With GGA-PBEsol, we obtain for defect chalcopyrite cadmium indium telluride (pressure: 1 GPa) (remark: without LO-TO splitting) a highest-frequency Γ mode without LO–TO splitting of 180 1/cm. In experiments on CdIn2Te4 (I-42m) at ambient pressure, the highest zone-centre phonon is 169 cm⁻¹ (infrared reflectivity).
With r²SCAN, we obtain for Ga<sub>3</sub>AlP<sub>4</sub> (space group #156) (remark: without LO-TO splitting) a highest-frequency Γ mode without LO–TO splitting of 451 1/cm.
Calculations on Hf<sub>2</sub>ZrNbN<sub>4</sub> (space group #156) with MACE-MPA-0 (machine-learned potential) (remark: without LO-TO splitting) yield a highest-frequency Γ mode without LO–TO splitting of 614 1/cm.
With r²SCAN+D3(BJ), we obtain for Re<sub>2</sub>MoS<sub>5</sub>Se (space group #8) (remark: without LO-TO splitting) a highest-frequency Γ mode without LO–TO splitting of 428 1/cm.